Calculated properties

Ni3Cu3Sn2 (Pm) (+1% uniaxial strain along [100]) was studied in r2SCAN, where its cell volume per atom equals 13.2 Å^3/atom.
Experimentally, unstrained ScSe (Fm-3m) has a volume of 20.09 Å³/atom (diffraction). Within PBE+D3(BJ), ScSe (P-3m1) (+1% biaxial strain in the (0001) plane) is found to have a cell volume per atom of 22.0 Å^3/atom.